We ran rev-vdW-DF2 on Mo1 Nb1 Pt6 in P$\bar{6}$m2, hexagonal (uniaxial [0001] strain of -1%) and found that its volume is 15.5 Å³ per atom.
When TaNbW2C2N2 in Pmm2 (+4.5% biaxial strain in the (001) plane) is calculated with PBEsol, the volume is 11.2 Å³ per atom.
We ran PET-OMat-S (machine-learned potential) on Si7 Sn1 in P$\bar{4}$3m, cubic (uniaxial [110] strain of +0.5%) and found that its volume is 22.1 Å³ per atom.
We ran PW91 on Mg1 Na1 in Pmmn, orthorhombic and found that its volume is 28.0 Å³ per atom.
When Cl1 In2 Sb1 in Pmn2$_{1}$, orthorhombic is calculated with PBEsol, the volume is 28.7 Å³ per atom.
When Hg1 Sn1 Te3 Zn1 in Cm, monoclinic is calculated with r2SCAN, the volume is 34.9 Å³ per atom.
We ran PBE on Sn3GeSi2N8 in Pm and found that its volume is 14.0 Å³ per atom.
When Ge2 Ni1 Pt2 in Amm2, orthorhombic (uniaxial [100] strain of +0.5%) is calculated with MACE-MPA-0 (machine-learned potential), the volume is 15.4 Å³ per atom.
When Hf3 N2 Ti1 in Amm2, orthorhombic (uniaxial [001] strain of -1.2%) is calculated with PET-OMat-S (machine-learned potential), the volume is 14.6 Å³ per atom.
When Ag4 As1 F1 in R$\bar{3}$m, rhombohedral is calculated with PBEsol, the volume is 16.6 Å³ per atom.
We ran PBE+D3 on rock-salt AlN and found that its volume is 8.3 Å³ per atom. Experiment gives AlN (P63mc) a volume of 10.43 Å³/atom (diffraction).
We ran MS2 on Li2 Nb1 O6 Ta1 in I4mm, tetragonal ((001) in-plane biaxial strain of +1.5%) and found that its volume is 12.8 Å³ per atom.
When Ge3 N8 Si3 in P$\bar{6}$, hexagonal ((0001) in-plane biaxial strain of +1.5%) is calculated with optB88-vdW, the volume is 11.9 Å³ per atom.
We ran PBE on γ′-Ni3Al in Pm-3m and found that its volume is 11.3 Å³ per atom.
When Hf1 S3 Se1 Zr1 in P3m1, trigonal is calculated with MACE-MPA-0+D3(BJ) (machine-learned potential), the volume is 22.4 Å³ per atom.
We ran PBE on Cl2 Cs2 F4 W1 in P4/mmm, tetragonal and found that its volume is 24.2 Å³ per atom.
When B1 CdO is calculated with PET-OMat-S (machine-learned potential), the volume is 13.7 Å³ per atom. Measurements on CdO (Fm-3m) find a volume of 12.94 Å³/atom (diffraction).
When hcp Ag in P63/mmc (-3% biaxial strain in the (0001) plane) is calculated with PET-OMat-S (machine-learned potential), the volume is 17.3 Å³ per atom. Experiment gives unstrained Ag (P63/mmc) a volume of 17.81 Å³/atom (diffraction).
We ran PBE+D3(BJ) on Al1 Ga2 In2 P5 in R3m, rhombohedral (P = 1.5 GPa) and found that its volume is 22.0 Å³ per atom.
We ran PBE+D3(BJ) on Bi1 In2 Sb1 in P4mm, tetragonal and found that its volume is 28.5 Å³ per atom.
We ran PBEsol on C2 Nb1 Ta1 in R$\bar{3}$m, rhombohedral (uniaxial [0001] strain of +0.75%) and found that its volume is 11.0 Å³ per atom.
We ran PBE on Ag3 Zn1 in Pm$\bar{3}$m, cubic and found that its volume is 17.0 Å³ per atom.
We ran PBEsol on Ag2 Cu1 Sn1 in Pmn2$_{1}$, orthorhombic ((001) in-plane biaxial strain of -3.6%) and found that its volume is 16.5 Å³ per atom.
When PtAgCuAl in Pmmm (+0.5% uniaxial strain along [010]) is calculated with r2SCAN, the volume is 14.4 Å³ per atom.
We ran PBEsol on TaNS in P21/c and found that its volume is 13.3 Å³ per atom.
We ran PBE on luzonite-type InGa$_{3}$As$_{4}$ and found that its volume is 25.2 Å³ per atom.
When Al1 Cd1 In1 O4 in R3m, rhombohedral (P = 7.5 GPa) is calculated with PBEsol, the volume is 11.7 Å³ per atom.
When Mg1 O6 Si2 Zn1 in R3, rhombohedral ((10$\bar{1}$0) in-plane biaxial strain of +1.5%) is calculated with rigid-ion Morse (force field), the volume is 9.3 Å³ per atom.
We ran SevenNet-0 (machine-learned potential) on Li2BiNbO6 in R3 and found that its volume is 11.6 Å³ per atom.
We ran PET-OMat-S (machine-learned potential) on Ge1 Sb1 Sc1 Te4 in F222, orthorhombic (ordered variant in I$\bar{4}$m2) and found that its volume is 31.1 Å³ per atom.
When K1 S2 Y1 in R$\bar{3}$m, rhombohedral ((0001) in-plane biaxial strain of -3%) is calculated with PET-OMat-S (machine-learned potential), the volume is 25.1 Å³ per atom. In experiments on unstrained K1 S2 Y1 (R-3m), the volume is 25.54 Å³/atom (293 K, diffraction).
We ran revPBE on O5 Ta2 in Cmmm, orthorhombic ((001) in-plane biaxial strain of +0.75%) and found that its volume is 14.5 Å³ per atom. Experiment gives unstrained O5 Ta2 (Pmmm) a volume of 12.73 Å³/atom (diffraction).